First-principles data

## Al2Ga3InP2As4 in No. 1
GGA-PBEsol results
volume per atom: 23 Å^3/atom

## HfMg4SiO8 in No. 216
MACE-MPA-0+D3(BJ) (machine-learned potential) results
softest optical mode frequency at q = 0 (negative if unstable): 145.1 cm-1

## Mo2SSe3, sheet
DFT-LDA results
remark: doubtful
ionization potential (IP): 5.5 eV

## Al2CuIr in No. 123
RPBE results
density of states within about 0.2 eV of the Fermi energy: 0.282 states/eV per atom
⟨vF⟩: 6.607 10⁵ m/s

## AlVAs2Br2 in I-4m2, +3% biaxial strain in the (001) plane
GGA-PBEsol results
remark: doubtful
density of states within about 0.2 eV of the Fermi energy: 1.089 states/eV per atom
strain energy: 17.61 meV/atom
mean in-plane stress σ∥ (positive = tensile): 3.807 GPa

## Cu3Au-type InPt3
GGA-PBE results
volume per atom: 17 Å^3/atom
experimental value: volume = 15.86 Å³/atom (diffraction)

## Ge7Se6Te in No. 12
PET-OMat-S (machine-learned potential) results
volume per atom: 23 Å^3/atom

## AlGaBN3 in No. 156, at 10 gigapascals
PET-MAD-S 1.6 (machine-learned potential) results
volume per atom: 9 Å^3/atom